Calculated properties

Crystal; Space group; Theory; Result; experimental value
La4GaPS2; P2/m; r2SCAN+rVV10; states at the Fermi level 0.30 per eV per atom; -
La3ScIr8; R3m; DFT-r2SCAN; "mean Bader basin volume (La) 18.5 Å³; mean Bader basin volume (Sc) 11.2 Å³; mean Bader basin volume (Ir) 19.4 Å³"; -
orthorhombic cesium lead tribromide; -; r2SCAN+rVV10; volume 39.1 Å³/atom; volume 39.83 Å³/atom (diffraction)
rhombohedral Pd12BaGe6; R-3m; DFT-r2SCAN; "electrons per atom (filled shells, Ba 5p) 6.0; band centre from the Fermi level (filled shells, Ba 5p) -13.84 eV; electrons per atom (filled shells, Pd 4d) 9.3; band centre from the Fermi level (filled shells, Pd 4d) -3.37 eV; electrons per atom (filled shells, Ge 4s) 1.4; band centre from the Fermi level (filled shells, Ge 4s) -9.44 eV"; -